Al2GaIn5N2P6 (space group Cm), uniaxial [001] strain of +1% | MACE-MPA-0 (machine-learned potential) | volume: 21.6 Å³/atom
SnCd4Se5 (space group I4/mmm) | MACE-MPA-0 (machine-learned potential) | energy of formation: -0.48 eV/atom
HfGe2 (hafnium digermanide) (space group Cmcm), uniaxial [001] strain of +1% | CHGNet 0.3.0 (machine-learned potential) | volume: 18.2 Å³/atom; vs measured: unstrained HfGe2 (Cmcm): volume = 18.03 Å³/atom (diffraction)
Pd8Hf (space group I4/mmm) | r2SCAN | bulk modulus: 185 GPa
MgCaO4 (space group R-3), P-1 atomic arrangement with 50% mixed pairs | TM | hole mass (harmonic mean over directions): 1.963 m_e
TaLaBa2O6 (space group P2_1/c) | PBEsol | volume: 15.9 Å³/atom
NbRuBa2O6 (space group I4/mmm) | r2SCAN | lattice constant a: 5.728 Å | lattice constant c: 8.113 Å | density: 7.043 g/cm³ | mean distance to the nearest neighbour: 2.178 Å
β-oxygen, under 1 GPa | rev-vdW-DF2 (remark: doubtful: the pseudopotential, basis or grid may have caused an error) | volume: 15.7 Å³/atom